Calculated properties

isotropic Eliashberg theory in PBEsol predicts that orthorhombic CaAu (Cmcm) has a superconducting critical temperature T_c from the isotropic Eliashberg equations of 0.0 K. HSE06 predicts that trigonal AlAsO4 (P3_121) has a computed band gap E_g of 6.33 eV. r²SCAN predicts that cubic ScCo2Al (Fm-3m) has a width of the hyperbolic energy window of 0.00 eV, a C*_ab of 2, a L* value of 76, an a* value of 1, a colour coordinate b* of 1 and a lowest plasma energy ħω_p over all polarisations of 1.97 eV. r²SCAN gives orthorhombic BaNiO2 (Cmcm) a total magnetic moment per atom of 0.00 μ_B/atom. r²SCAN+rVV10, from the optical spectrum gives Mg2Ga2N (P-3m1) a Drude plasma frequency of 6.20 eV. r²SCAN+rVV10 predicts that trigonal Ti2O2N (P-3m1) has a density ρ of 4.50 g/cc, a signed distance to the hull of all other phases (positive above) of 142 meV atom⁻¹, an energy of cohesion of 6.76 eV atom⁻¹ and a density of states at the Fermi level of 0.45 per eV per atom. As measured, ScS (Fm-3m) has a volume of 17.23 Å³/atom (diffraction) and a formation enthalpy of -413 kJ/mol (NaCl type, 298 K). PBEsol gives rock-salt ScS (Fm-3m) (compare: structure) a PBEsol equilibrium volume of 17.04 A^3/atom and a PBEsol formation enthalpy ΔH_f at 0 K of -2.009 eV atom⁻¹. HSE06 gives orthorhombic Na2PdS2 (Cmc2_1) a computed smallest direct gap of 2.60 eV. PBEsol, for the best-conducting or the mean polarisation predicts that tetragonal ScTiSi (P4/nmm) (wavelength: 633, thickness: 10) has a first plasmon energy E_p (best-conducting or mean polarisation) of 15.76 eV. Experimentally, BeBr2 (Ibam) has a formation enthalpy of -1.28 eV/atom (298 K). rev-vdW-DF2 predicts that trigonal BeBr2 (P3m1) has an E_form of -0.82 eV atom⁻¹. PBEsol gives hexagonal ThCuSn (P-6m2) a mean atomic volume of 23.0 A^3/atom. r²SCAN gives MgCo2B2 (Cmmm) a density ρ of 5.61 g/cc, a signed distance to the hull of all other phases (positive above) of 52 meV atom⁻¹, an energy of cohesion of 4.87 eV atom⁻¹ and a density of states at the Fermi level of 0.33 per eV per atom.